RhTlCs<sub>2</sub>Cl<sub>6</sub> [Fm-3m, #225]; revM06; calculated band-gap energy 4.52 eV
HfSeH<sub>2</sub> [R3m, #160]; r²SCAN; isotropic shear modulus μ (Hill approximation) 75.78 GPa; polycrystalline Young's modulus (Hill) 186.0 GPa; elastic stiffness c11 242.9 GPa; elastic stiffness c12 71.20 GPa; elastic stiffness c13 39.09 GPa
Ru<sub>3</sub>YbB<sub>2</sub> [P6/mmm, #191]; r2SCAN-L; mean density of states in a window of roughly ±0.2 eV centred on E<sub>F</sub> 0.983 states/eV per atom
HfScP<sub>2</sub> [R-3m, #166]; r²SCAN; lowest ω<sub>opt</sub>(Γ) (< 0 if imaginary) 153.8 cm^-1
Sn<sub>3</sub>Y<sub>5</sub> [P6<sub>3</sub>/mcm, #193]; GGA-PBEsol; atomic volume 27.5 A^3/atom [experiment: volume 28.03 Å³/atom (diffraction)]
ordered PbS<sub>0.5</sub>Te<sub>0.5</sub> [Cm, #8]; HSE; atomic volume 30.6 A^3/atom
SrPbSSe [R3m], on the lattice of SrCaSSe; HSE; calculated band-gap energy 2.25 eV
C4H5N3O2 [P1]; PET-OMat-S+D3(BJ) (machine-learned potential); atomic volume 9.4 A^3/atom [experiment: volume 9.69 Å³/atom (105 K, diffraction)]